Simulation summary

PBE run on Ba2Hf2O5S (I4/mmm, #139), -0.75% strain applied along the [110] axis finished: volume = 16.4 Å³/atom
r²SCAN+D3(BJ) run on GeMgO6Sc2 (P21/c, #14) finished: hole mass (harmonic mean over directions) = 1.298 m_e
PET-OMAD-S (machine-learned potential) run on Cu6NbSe8Ta (P-42m, #111) (remark: without LO-TO splitting) finished: top optical phonon = 309 cm-1
PBEsol run on ordered Si0.5Ge0.25Sn0.25 (R3m, #160) finished: lattice constant a = 4.064 Å, lattice constant c = 20.11 Å, density = 4.288 g/cm³, mean distance to the nearest neighbour = 2.446 Å
SevenNet-l3i5 (machine-learned potential) run on LiPd (R-3m) finished: bulk modulus = 80 GPa
HSE06 run on In2S3 (R-3c) finished: calculated smallest direct gap = 1.408 eV; vs experiment: In2S3 (β, I41/amd): smallest direct gap = 2.0 eV (300 K, optical)
PBEsol run on ordered ZrSi0.25Ge0.75 (Pmm2, #25) finished: density of states within about 0.2 eV of the Fermi level = 0.360 states/eV per atom
PBE run on GaLi4Se8Y3 (R3m, #160) (remark: doubtful) finished: hole mass (harmonic mean over directions) = 1.336 m_e
SevenNet-0 (machine-learned potential) run on CSiSn2 (R3m, #160) finished: volume = 21.0 Å³/atom
SevenNet-l3i5+D3(BJ) (machine-learned potential) run on Ga2Mg2O5 (P21/m, #11) finished: bulk modulus = 106 GPa
MACE-MPA-0 (machine-learned potential) run on HgMgSeTe (P3m1, #156) finished: shear modulus (Hill average) = 14.74 GPa, Young's modulus (Hill average) = 39.12 GPa, elastic constant C11 = 59.11 GPa, elastic constant C12 = 33.07 GPa, elastic constant C13 = 22.13 GPa, elastic constant C33 = 65.51 GPa
LDA run on MgSiO3 (Pbcn), +2.4% biaxial strain in the (001) plane finished: volume = 10.8 Å³/atom; vs experiment: unstrained MgSiO3 (Pbcn): volume = 10.75 Å³/atom (diffraction)
PBE run on MoN2Zr (P4/mmm, #123) finished: energy of formation = -0.96 eV/atom
r²SCAN run on Cr3TaCN3 (P3m1), +1.6% uniaxial strain along [0001] finished: lowest optical phonon at the zone centre (negative if imaginary) = 142.3 cm⁻¹
r²SCAN run on C4GeSi6Sn (P1, #1), +1% (001) biaxial strain, out-of-plane dimension fixed finished: calculated band gap = 0.00 eV
r²SCAN run on InLaN6Sc4 (C2/m, #12) finished: mean distance from the La site to its 6 nearest neighbours = 2.474 Å
PBE run on NiCo2S4 (nickel cobalt sulphide) (Fd-3m, #227) finished: calculated band gap = 0.00 eV; vs experiment: band gap = 0 eV (spinel, metallic, no gap)
MACE-MPA-0 (machine-learned potential) run on Al4P2BiSb (Pmm2), -1.2% uniaxial strain along [010] finished: energy relative to the unstrained cell = 0.771 meV/atom, uniaxial stress, positive in tension = -0.806 GPa
r²SCAN+rVV10 run on ZrSnO4 (Cmmm), -3% biaxial strain in the (010) plane finished: energy relative to the unstrained cell = 46.57 meV/atom, mean in-plane stress, positive in tension = -20.78 GPa
r²SCAN run on BeHgS2 (R3m, #160) finished: density = 5.768 g/cm³, mean distance to the nearest neighbour = 2.202 Å, lattice constant a = 3.755 Å, lattice constant c = 19.36 Å, mean distance from the Be site to its 4 nearest neighbours = 2.203 Å
rVV10 run on STeW (R3m, #160) (remark: doubtful: it includes the strain energy of another functional's geometry) finished: energy of formation = -0.13 eV/atom
PBE run on ordered MnS0.5Se0.5 (P3m1, #156) (remark: doubtful) finished: density of states within about 0.2 eV of the Fermi level = 0.356 states/eV per atom, spin polarisation near the Fermi level = -38.70 %
PBEsol run on Al2BaHfO6 (R32, #155), at 3 GPa finished: calculated band gap = 3.13 eV
PBEsol run on CrIr3 (Pm-3m) finished: lattice constant a = 3.779 Å, density = 19.34 g/cm³, mean distance to the nearest neighbour = 2.672 Å; vs experiment: a = 3.801 Å (α', ordered Cu3Au type)
PBE run on Ti2Ru4IrAl3 (P4mm) finished: density of states within about 0.2 eV of the Fermi level = 0.475 states/eV per atom
PBEsol run on MnS2 (manganese disulphide) (Pnnm, #58) (remark: not the ground state) finished: energy of formation = -0.70 eV/atom; vs experiment: MnS2 (Pa-3): formation enthalpy = -223.9 kJ/mol (298 K)
HSE06@PBE run on AsB2Ga2N3 (Pmm2, #25), at 8 GPa finished: calculated band gap = 1.72 eV
PBEsol run on AgCl6Cs2Y (Fm-3m, #225), biaxially strained by -2% in the (001) plane (remark: without LO-TO splitting) finished: top optical phonon = 309 cm-1
PBEsol run on MnSi (manganese silicide) (P63/mmc, #194), initial structure: wurtzite finished: density of states within about 0.2 eV of the Fermi level = 0.958 states/eV per atom, mean Fermi velocity = 3.018 10⁵ m/s, spin polarisation near the Fermi level = -15.27 %, largest spin moment on one atom = 2.098 μB, energy relative to the P213 structure = 860.0 meV/atom; vs experiment: MnSi (P213): ordered moment = 0.4 μB (for Mn, roughly, in the limit of 0 K)
r²SCAN run on O6Si2Zr (C222, #21), at 3 GPa finished: mean electron mass = 0.57 m_e
PBE+D3(BJ) run on ordered TiCl1.5I1.5 (Pm, #6), +2.25% strain applied along the [010] axis finished: net moment = 0.00 μB/atom
r²SCAN run on ordered GaAs0.75Sb0.25 (Pmm2, #25) finished: calculated band gap = 0.44 eV; vs experiment: GaAs0.75Sb0.25 (alloy, F-43m): band gap = 1.08 eV (film, 300 K, photoemission)